First-principles data

In the lab, Cs2CeCl6 (P-3m1) shows a volume of 32.48 Å³/atom (diffraction). Cs2CeCl6 (dicesium cerium hexachloride) (space group #164) was studied in PBEsol, where its V/N equals 32 A^3/atom.
Within LDA, Ge2PbCl7F (space group #8) is found to have an average electron effective mass of 1.29 mₑ.
the gadolinium indium chloride GdInCl6 (space group #15) was studied in r2SCAN+D3(BJ) (remark: doubtful: it includes the strain energy of another functional's geometry), where its ΔHf equals -2.0 eV per atom.
the calcium thallium iodide CaTl2I4 (space group #12) was studied in HSE06 (remark: doubtful: it includes the strain energy of another functional's geometry), where its ΔHf equals -1.2 eV per atom.
PtNi7 intermetallic (space group #187) ((0001)-plane biaxial strain: -2.4%) was studied in SevenNet-l3i5 (machine-learned potential), where its elastic strain energy equals 16.69 meV atom⁻¹ and its mean in-plane stress (negative in compression) equals -10.52 GPa.
Pt10PbGe (space group Pmmm) was studied in r²SCAN, where its Debye temperature (elastic) equals 193.8 K.
When Al0.5In0.5P (alloy, F-43m) is measured, the smallest direct gap is 2.61 eV (film, 6e+17 carriers per cm³, p-type cladding layer in laser structure, photoreflectance). Within GW (G0W0 from PBE), InAlP2 (space group P-4m2) (+3% uniaxial strain along [001], other dimensions held) is found to have a calculated min. direct gap of 2.236 eV.
Within PBEsol, CeCdPO (space group #166) is found to have a V/N of 19 A^3/atom.
Within OFR2, the mercury zinc telluride Hg2ZnTe3 (space group #71) (constrained to the Cd2ZnTe3 lattice) is found to have a DOS within ~0.2 eV of EF of 0.563 states/eV per atom.
Within PBEsol+U, alpha-ThSi2-type lanthanum disilicide is found to have a DOS within ~0.2 eV of EF of 0.512 states/eV per atom.
Within HSE06, a sheet of SnMoS4 (+3.2% biaxial strain in its plane) is found to have a calculated electronic band gap of 0.4 eV.
Within r²SCAN, PbSi6C3Ge4 (space group #160) is found to have a V/N of 18 A^3/atom.
Within r²SCAN, BaSrScFeO6 (space group #216) (remark: not the ground state) is found to have a Poisson's ratio νH in the Hill approximation of 0.246, a vL (polycrystal) of 7.216 km/s, a shear sound speed (polycrystalline) of 4.186 km/s and a Debye temperature (elastic) of 598.6 K.
Within PBEsol+DMFT, FeB (space group P-6m2) is found to have a largest long-lived d-shell local moment in the paramagnetic state of 0.165 μB, a largest instantaneous d-shell moment m_inst of 1.639 μB and a quasiparticle mass enhancement of 1.389.
Within LDA, Mg4LaAl3 (space group P4/mmm) (-3% biaxial strain in the (100) plane, other dimensions held) is found to have a DOS within ~0.2 eV of EF of 0.340 states/eV per atom.
the scandium manganese aluminum oxide Sc2MnAlO6 (space group #146) was studied in PBEsol, where its ΔHf equals -3.0 eV per atom.